First-principles data

HSE06 gives tetragonal Mg-Hf-Zn compound MgHfZn (P4/nmm, no. 129) a calculated band gap of 0.0 eV.
rev-vdW-DF2 gives rhombohedral Sn₂Ge₃SeTe₄ (R3m, no. 160) a calculated band gap of 0.5 eV.
HSE12 predicts that cubic GeSi₇C₈ (F4̄3m, no. 216) (with the lattice vectors of SnSi₇C₈) has a calculated band gap of 2.6 eV.
DD-r2SCANH+SOC predicts that monoclinic Li₄TiSnO₆ (lithium titanium tin oxide) (C2/m, no. 12) has a calculated band gap of 5.4 eV.
DSH gives MgO (magnesium oxide) (applied [001]–[110] shear of +3%) a calculated band gap of 8.3 eV. In experiments on unstrained MgO (Fm-3m), the band gap is 7.8 eV (direct).
HSE06 gives orthorhombic InGa₅NPSb₄ (Pmm2, no. 25) a calculated band gap of 0.0 eV.
HSE06 predicts that rhombohedral NaAsCO (R3̄, no. 148) has a calculated band gap of 2.5 eV.
TASK predicts that orthorhombic Mg₂GeZnO₄ (Pmm2, no. 25) (with the lattice vectors of Mg₂SnZnO₄) has a calculated band gap of 2.3 eV.
r2SCAN predicts that tetragonal Na₂CdSnS₄ (sodium cadmium tin sulfide) (I4̄, no. 82) (applied [110]–[001] shear of +3.38%) has a calculated band gap of 2.4 eV.
HSE06 gives tetragonal Ir-Cd compound Ir₅Cd (P4/mmm, no. 123) a calculated band gap of 0.0 eV.
MS1 predicts that orthorhombic CdZn₃S₄ (cadmium zinc sulfide) (Amm2, no. 38) ((001) plane strained biaxially by -1.6%) has a calculated band gap of 2.1 eV. Measurements on Cd0.25Zn0.75S (alloy, P63mc) find a band gap of 3.2 eV (film, optical absorption).
HSE12s gives SnPtS2Te2 (P2/m) (-3.6% uniaxial strain along [100], other dimensions held) a calculated band gap of 0.3 eV.
revTPSS predicts that GaAs (gallium arsenide) has a calculated band gap of 0.7 eV. Experiment gives it a band gap of 1.42 eV (sphalerite, 298 K).
HSE06 gives cubic K₆OSI₂ (Fm3̄m, no. 225) a calculated band gap of 2.4 eV.
HSE06 gives tetragonal CaRhNiSi₂ (calcium rhodium nickel silicide) (I4̄m2, no. 119) (uniaxially strained by +2.4% along [110], zero transverse strain) a calculated band gap of 0.0 eV.
HSE06 gives orthorhombic InGa₄As₂Sb₃ (Imm2, no. 44) (under biaxial strain of +2% in the (001) plane, other dimensions fixed) a calculated band gap of 0.2 eV.